orthorhombic AgMg (Cmcm, no. 63) by TPSS (remark: doubtful: it includes the strain energy of another functional's geometry) => ΔEf -0.15 eV per atom [expt.: AgMg (B2, Pm-3m): formation enthalpy = -37.6 kJ/mol, or -0.195 eV/atom]
monoclinic Al3Ga2InP6 (Pm, no. 6), +1.5% (010) biaxial strain, out-of-plane dimension fixed by PBEsol+D3 => calculated minimum direct band gap 1.376 eV
CrGaS2I2, sheet by PBEsol+U => maximum site-projected spin moment 3.299 μB
orthorhombic SnGeSi4 (Imm2, no. 44), -0.75% equibiaxial strain in (001) by PET-OMat-S (machine-learned potential) => lowest optical-branch frequency at the BZ center (negative for an imaginary mode) 76.31 cm⁻¹
cubic perovskite TiSrO3, under an applied pressure of 10 GPa by DFT-LDA => average volume per atom 11.0 Å3/atom [expt.: TiSrO3 (Pm-3m) at ambient pressure: volume = 11.91 Å³/atom (diffraction)]
orthorhombic Ni3Ru3P4 (Pmm2, no. 25) by GGA-PBE => unit cell dimension a 3.311 Å, lattice parameter b 6.615 Å, c lattice constant 5.961 Å, D_calc 7.673 g/cm3, nearest-neighbor distance averaged over all atoms 2.256 Å, shortest P–neighbor distance in the first coordination shell 2.194 Å
tetragonal PtCoMn (I4mm, no. 107), lattice fixed to that of MnCoNi by r²SCAN => DOS near EF (about ±0.4 eV) 0.925 states/eV per atom, maximum site-projected spin moment 2.657 μB
SnWO5 (Pmn21), -1.5% uniaxial strain along [100] by GGA-PBEsol => calculated minimum direct band gap 1.122 eV
orthorhombic VHgTl4O5 (Cmcm, no. 63) by PBE+U => maximum site-projected spin moment 0.940 μB
cubic AlTi3C (Pm-3m, no. 221) by GGA-PBEsol => ΔEf -0.64 eV per atom
SiO2 (P6422), +0.75% uniaxial strain along [1-100] by BKS (force field) => energy difference ΔE with respect to the unstrained lattice 0.326 meV atom⁻¹, uniaxial stress σ (positive in tension) 1.018 GPa
trigonal Ga3B3N5As (P3m1, no. 156), +1.5% equibiaxial strain in (0001) by r2SCAN+rVV10 => DOS near EF (about ±0.4 eV) 0.101 states/eV per atom, energy difference ΔE with respect to the unstrained lattice 5.841 meV atom⁻¹, mean biaxial stress (tension positive) 6.631 GPa